{"compound": "K4ZnBiAs", "space_group": "R3m", "method": "PET-OMAD-S (machine-learned potential)", "remark": "without LO-TO splitting", "highest-frequency Γ mode without LO–TO splitting [cm-1]": 302}
{"compound": "Li₂TaSbO₆", "space_group": "R3", "system": "(0001) biaxial strain, ε∥ = +1%, ε⊥ = 0", "method": "DFT (PBE)", "computed bandgap energy [eV]": 3.1}
{"compound": "ThSi₂ (thorium disilicide)", "space_group": "P6/mmm", "method": "PET-OMat-S (machine-learned potential)", "ΔHf [eV per atom]": -0.6, "experimental value": "formation enthalpy = -174.1 kJ/mol (hexagonal, 298 K)"}
{"compound": "zinc-blende CuCl", "space_group": "F-43m", "system": "started as R3m", "method": "RPBE", "atomic volume [A^3/atom]": 21, "experimental value": "volume = 19.90 Å³/atom (diffraction)"}
{"compound": "rutile-type manganese(II) fluoride", "method": "DFT (PBE)", "atomic volume [A^3/atom]": 13, "experimental value": "volume = 13.10 Å³/atom (diffraction)"}
{"compound": "ordered Sc₀.₆Al₀.₄N", "space_group": "I4/mmm", "method": "DFT (PBE)", "computed bandgap energy [eV]": 0.3}
{"compound": "Ga₂AlP₃", "space_group": "I4̄m2", "method": "PET-MAD-S 1.6 (machine-learned potential)", "atomic volume [A^3/atom]": 20}
{"compound": "NiFe", "space_group": "Fd3̄m", "method": "RPBE", "computed bandgap energy [eV]": 0.0}
{"compound": "Mg₂H₂GeO₅", "space_group": "Imm2", "system": "+3% shear, axes [010] and [001]", "method": "MACE-MPA-0 (machine-learned potential)", "energy difference ΔE with respect to the unstrained lattice [meV per atom]": 0.443, "shear stress τ [GPa]": 0.372}
{"compound": "AuMn", "space_group": "Pm-3m", "method": "DFT (PBE)", "remark": "not the ground state", "average DOS within approximately ±0.2 eV of the Fermi level [states/eV per atom]": 0.617, "avg. Fermi velocity vF [10⁵ m/s]": 5.948, "near-EF spin polarization [%]": -49.13, "highest spin moment of any atom [Bohr magnetons]": 3.771, "experimental value": "AuMn (distorted CsCl type, P4/mmm): ordered moment = 3.5 μB (for Mn)"}
{"compound": "Ti₄W₃IrSi₈", "space_group": "Pm", "system": "12 GPa", "method": "rSCAN", "remark": "doubtful: it relaxed to a cell whose proportions differ from the given one's by over 8%", "computed bandgap energy [eV]": 0.0}
{"compound": "Ti₃VO₈", "space_group": "Immm", "method": "revTPSS", "highest spin moment of any atom [Bohr magnetons]": 0.903}
{"compound": "PtNi₃SiGe₃", "space_group": "Pm", "system": "-3.6% (001) biaxial strain", "method": "DFT (PBEsol)", "lattice constant a [Å]": 5.149, "lattice constant b [Å]": 3.363, "c lattice constant [Å]": 6.114, "theoretical density [g/cc]": 9.680, "mean nearest-neighbor separation [Å]": 2.327, "shortest bond length from Pt to its first coordination sphere [Å]": 2.337}
{"compound": "MgZnNI", "space_group": "R3m", "system": "16 GPa", "method": "HSE06+D3(BJ)", "computed minimum direct band gap [eV]": 1.147}
{"compound": "ordered Sr₀.₅Ca₀.₅ZrO₃", "space_group": "P4/mmm", "method": "DFT (PBEsol)", "average electron effective mass [m0]": 0.49}
{"compound": "Ga₃PAs₂", "space_group": "Cc", "system": "+2.25% (010) biaxial strain", "method": "DFT (PBEsol)", "average electron effective mass [m0]": 0.04}
{"compound": "Zr₃Cl₄F₂", "system": "two-dimensional (2D) nanosheet, +0.75% in-plane uniaxial strain perpendicular to the shortest lattice vector", "method": "HSE06@PBE", "ionization potential [eV]": 4.1}
{"compound": "Mn₂PtPdNi₄", "space_group": "Pmmm", "method": "MACE-MPA-0 (machine-learned potential)", "remark": "without LO-TO splitting", "highest-frequency Γ mode without LO–TO splitting [cm-1]": 238}
{"compound": "fcc copper", "system": "+3% (110) biaxial strain", "method": "EAM (force field)", "atomic volume [A^3/atom]": 12, "experimental value": "unstrained Cu (Fm-3m): volume = 11.58 Å³/atom (diffraction)"}
{"compound": "PtNi4Al5", "space_group": "P4/mmm", "method": "DFT (PBE)", "atomic volume [A^3/atom]": 13}
{"compound": "FeB2", "space_group": "Pnma", "system": "+2% biaxial strain in the (010) plane", "method": "PET-OMat-S+D3(BJ) (machine-learned potential)", "remark": "without LO-TO splitting", "highest-frequency Γ mode without LO–TO splitting [cm-1]": 952}
{"compound": "WS₂ (tungsten disulfide)", "system": "two-dimensional (2D) nanosheet, biaxially strained in plane by +1.5%", "method": "DFT-LDA", "ionization potential [eV]": 6.0}
{"compound": "6H-SiC", "space_group": "P63mc", "system": "started as P63mc", "method": "DFT-LDA", "ΔHf [eV per atom]": -0.3, "experimental value": "formation enthalpy = -65.2 kJ/mol (6H, 298 K)"}
{"compound": "B2 LiMg", "method": "revPBE", "average DOS within approximately ±0.2 eV of the Fermi level [states/eV per atom]": 0.424, "avg. Fermi velocity vF [10⁵ m/s]": 9.185}